DFT results

Formula, Space group, experiment, Method, Result
Yb3Ga8, "Immm, No. 71", -, r²SCAN, unscreened free-electron (Drude) plasma energy 3.62 eV; lowest of the three principal unscreened plasma energies 2.35 eV; lowest plasmon energy 13.63 eV; fraction of incident sunlight absorbed by an opaque specimen 41 %; daylight transmission at 10 nm thickness 19 %; width of the hyperbolic region 0.00 eV
ScCrCo2Sb2, "Pmn21, No. 31", -, r²SCAN, Fermi-level density of states 0.48 per eV per atom
CsSnAsBr6, "P312, No. 149", -, r²SCAN+rVV10, electron mass m* in the basal (ab) plane 0.87 mₑ; m_e* along c 1.6 mₑ
Ca4PS2Br, "P2/m, No. 10", -, r²SCAN, electron DOS effective mass 0.56 mₑ; effective conduction band density of states (300 K) 1.1e+19 per cm³; ΔE to next CB 0.02 eV; m_h* 0.67 mₑ; hole density-of-states effective mass 1.1 mₑ; VB effective density of states at 300 K 2.8e+19 per cm³
MgSbO2Cl, "P21/m, No. 11", -, r²SCAN+rVV10, ΔH_f -2.03 eV/atom
SrY4S5, "C2/m, No. 12", -, r²SCAN, λ at the reflectance dip 390 nm; reflectance at the dip minimum 4 %
L12 TiPd3, "Pm-3m, No. 221", volume = 13.94 Å³/atom (diffraction), r²SCAN, mean atomic volume 14.8 Å³ per atom
ScZn2, "Imma, No. 74", -, r²SCAN, absorptive part of the interband relative permittivity at 0.5 eV 62; absorptive part of the interband relative permittivity at 0.75 eV 56; absorptive part of the interband relative permittivity at 1 eV 34; absorptive part of the interband relative permittivity at 1.25 eV 23; absorptive part of the interband relative permittivity at 1.5 eV 17; absorptive part of the interband relative permittivity at 2 eV 11
Tl2HgSiTe4, "I-42m, No. 121", -, r²SCAN+rVV10, conduction-band effective mass 0.20 mₑ
Sc2ZrNiAu2Al3, "Amm2, No. 38", -, r²SCAN, worst-axis ρ_0λ 34.1 ×10⁻¹⁶ Ω m²
Ca6Sb2AsP, "P21/c, No. 14", -, r²SCAN+rVV10, 4p-projected electron count per As site in the occupied bands 5.0; mean energy of the filled arsenic 4p states measured from the valence band edge -1.27 eV; 3p-projected electron count per P site in the occupied bands 5.0; mean energy of the filled phosphorus 3p states measured from the valence band edge -1.42 eV
Sc6NiRu5, "Immm, No. 71", -, r²SCAN, absorption cross section per unit volume of a small sphere in water from 400 to 700 nm 15 μm²/μm³; absorption cross section per unit volume of a small sphere in water from 700 to 1350 nm 8.9 μm²/μm³
RbNa2Fe3(P2O7)2Cl, "C2/c, No. 15", -, r²SCAN+U, 4p-projected electron count per Rb site in the occupied bands 6.0; mean energy of the filled rubidium 4p states measured from the valence band edge -10.32 eV; 3d-projected electron count per Fe site in the occupied bands 6.2; mean energy of the filled iron 3d states measured from the valence band edge -3.25 eV; 3p-projected electron count per P site in the occupied bands 1.1; mean energy of the filled phosphorus 3p states measured from the valence band edge -6.81 eV
Ba3YIr2O9, "P-3m1, No. 164", -, r²SCAN, K_0 162 GPa
ZrPtAu, "Cmcm, No. 63", -, r²SCAN, ΔH_f -0.97 eV/atom
CaFe2O4, "Pmmn, No. 59", "CaFe2O4 (Pnma): ordered moment = 4 μB (for Fe, 4.2 K)", HSE, largest absolute integrated magnetization in any Fe atomic sphere 4.04 Bohr magnetons; largest absolute integrated magnetization in any O atomic sphere 0.34 Bohr magnetons